Computed values

Mn$_{2}$VNbO$_{6}$ (space group R3); DFT (PBEsol) (remark: not the ground state; doubtful); net magnetic moment: 0.99 μB per atom
Ti (space group Fm-3m); SevenNet-l3i5 (machine-learned potential); shear modulus (Hill average): 8.15 GPa; Young's modulus (Hill average): 23.85 GPa; elastic constant C11: 114.4 GPa; elastic constant C12: 108.9 GPa; elastic constant C44: 16.14 GPa; Poisson's ratio (Hill average): 0.464 [expt.: Ti (P63/mmc): shear modulus 43.4 GPa (single crystal, Hill average of measured single-crystal constants), Poisson's ratio 0.34 (>99% pure); Ti (hcp, P63/mmc): Young's modulus 117 GPa]
Li4TiCO6 (space group C2); MACE-MPA-0 (machine-learned potential); volume: 10.4 Å³ per atom
ordered In$_{0.5}$Ga$_{1.5}$O$_{3}$ (space group R3); HSE06@PBE; calculated smallest direct gap: 3.892 eV [expt.: In0.5Ga1.5O3 (alloy, monoclinic beta-Ga2O3 type (dominant), C2/m): band gap 4.55 eV (film)]
WNb (space group Pm$\bar{3}$m), at 4 GPa; DFT (LDA); density of states within about 0.2 eV of the Fermi level: 0.511 states/eV per atom; mean Fermi velocity: 9.225 10⁵ m/s
Cs$_{2}$LuTa$_{2}$O$_{8}$ (space group P4/mmm); DFT (PBE) (remark: doubtful); density of states within about 0.4 eV of the Fermi level: 0.383 states/eV per atom
Co$_{2}$PF (space group R3m); rev-vdW-DF2; volume: 12.0 Å³ per atom
La$_{2}$CoIn$_{5}$Ga$_{5}$ (space group I$\bar{4}$m2), +0.5% biaxial strain in the (100) plane; PET-OMat-S (machine-learned potential); volume: 24.0 Å³ per atom
ordered CsCl$_{0.5}$Br$_{0.5}$ (space group P4/mmm), -3% biaxial strain in the (001) plane; PBEsol+D3(BJ); hole mass (harmonic mean over directions): 0.952 m_e; energy relative to the unstrained cell: 8.740 meV/atom; mean in-plane stress, positive in tension: -1.351 GPa
PZT 50/50 (space group P4/mmm); DFT (PBEsol); density: 8.175 g/cm³; mean distance to the nearest neighbour: 2.140 Å; lattice constant a: 4.055 Å; lattice constant c: 8.024 Å; mean distance from the Pb site to its 12 nearest neighbours: 2.858 Å
Ge$_{2}$BiSb$_{3}$Te$_{8}$ (space group R3m); DFT (LDA); formation energy: -0.13 eV per atom
wurtzite gallium nitride; PW91; elastic constant C44: 85.81 GPa; Poisson's ratio (Hill average): 0.272; Vickers hardness (empirical estimate): 15.03 GPa; longitudinal speed of sound in a polycrystal: 7.441 km/s; transverse speed of sound in a polycrystal: 4.163 km/s; elastic Debye temperature: 600.8 K [expt.: C44 105 GPa (single crystal, 300 K), Poisson's ratio 0.18 (single crystal, 298 K), microindentation hardness 10.2 GPa (wurtzite), longitudinal speed of sound 8 km/s (wurtzite), transverse speed of sound 4.444 km/s (single crystal, average of measured single-crystal elastic constants), Debye temperature 600 K (wurtzite)]
Nb3TiO8 (space group P-43m); DFT (PBE) (remark: doubtful: it includes the strain energy of another functional's geometry); formation energy: -2.48 eV per atom
YNbO4 (space group I41md); DFT (PBE); formation energy: -3.10 eV per atom
1T-platinum ditelluride; PBE+D3(BJ); elastic constant C33: 77.87 GPa; elastic constant C44: 47.37 GPa
cubic perovskite CsHgF$_{3}$; DFT (PBEsol); lowest optical phonon at the zone centre (negative if imaginary): 56.03 cm⁻¹; mean electronic relative permittivity: 3.360; long-wavelength refractive index (mean over directions): 1.833; birefringence (extraordinary less ordinary index): 0.000
NaLaTi2O6 (space group Fm-3m), at 6 GPa; DFT (r2SCAN); volume: 11.3 Å³ per atom
TaNbN2 (space group Cm), +2.4% uniaxial strain along [001]; revPBE; density of states within about 0.4 eV of the Fermi level: 0.129 states/eV per atom
MgCdZn$_{2}$S$_{4}$ (space group P3m1); PBE+D3(BJ); volume: 22.0 Å³ per atom
La$_{3}$TiSc$_{2}$O$_{9}$ (space group Cmmm); MACE-MPA-0 (machine-learned potential); formation energy: -3.48 eV per atom
strontium gallium tantalate (space group I4/m), -2% uniaxial strain along [001]; DFT (PBE); volume: 12.6 Å³ per atom [expt.: unstrained Sr2GaTaO6 (I4/m): volume 12.27 Å³/atom (298 K, diffraction)]
Mg3ZnO4 (space group C2/m), C2/m order with 46% unlike pairs; DFT (PBE); energy relative to the C2/m order with 42% unlike pairs: -0.216 meV/atom
TiSn3Se8 (space group C2/m); DFT (LDA) (remark: doubtful: it includes the strain energy of another functional's geometry); formation energy: -0.53 eV per atom
In2SeS (space group R3m); PBE+D3; calculated band gap: 0.49 eV
hexagonal zinc telluride (space group P6$_{3}$mc); DFT (PBE); density: 5.426 g/cm³; mean distance to the nearest neighbour: 2.675 Å; lattice constant a: 4.360 Å; lattice constant c: 7.176 Å; shortest distance from Zn to another atom: 2.675 Å [expt.: a = 4.31, c = 7.09 Å (hexagonal high-temperature form, high-temperature form, above 430 C); ZnTe (cubic, F-43m): density 5.72 g/cm³ (298 K)]
RbZn$_{4}$As$_{3}$ (space group P4/mmm); PET-OMAD-S (machine-learned potential); shear modulus (Hill average): 17.68 GPa; Young's modulus (Hill average): 45.66 GPa; elastic constant C11: 86.48 GPa; elastic constant C12: 17.56 GPa; elastic constant C13: 20.38 GPa; elastic constant C33: 48.58 GPa
Al4SeS3 (space group P-3m1), P-3m1 order with 0% unlike pairs; RPBE+D3; energy relative to the P3m1 order: -0.132 meV/atom
BaPd$_{2}$Bi$_{2}$ (space group P4/mmm); DFT (PBEsol); elastic constant C33: 97.63 GPa; elastic constant C44: 18.87 GPa; Drude plasma energy (mean over directions): 4.289 eV; Drude plasma energy (in the basal plane): 4.300 eV; Drude plasma energy (along c): 4.267 eV; resistivity times mean free path, ρλ (mean over directions): 19.16 10⁻¹⁶ Ω m²
IrMnCoSi (space group F-43m); DFT (PBEsol); mean Fermi velocity: 5.762 10⁵ m/s; shear modulus (Hill average): 87.63 GPa; Young's modulus (Hill average): 235.8 GPa; elastic constant C11: 326.4 GPa; elastic constant C12: 218.1 GPa; elastic constant C44: 121.0 GPa
AgLiH2O2 (space group Pm), at 16 GPa; WC; density of states within about 0.2 eV of the Fermi level: 0.013 states/eV per atom
hcp Ag (space group P63/mmc); CHGNet 0.3.0 (machine-learned potential); shear modulus (Hill average): 15.62 GPa; Young's modulus (Hill average): 43.79 GPa; elastic constant C11: 98.26 GPa; elastic constant C12: 67.13 GPa; elastic constant C13: 59.05 GPa; elastic constant C33: 100.5 GPa [expt.: Ag (Fm-3m): shear modulus 30.3 GPa (293 K, isotropic aggregate), Young's modulus 82.7 GPa (293 K, isotropic aggregate)]
LaMnCrIr$_{2}$As$_{12}$ (space group P$\bar{1}$); SevenNet-0 (machine-learned potential); shear modulus (Hill average): 33.24 GPa; Young's modulus (Hill average): 91.10 GPa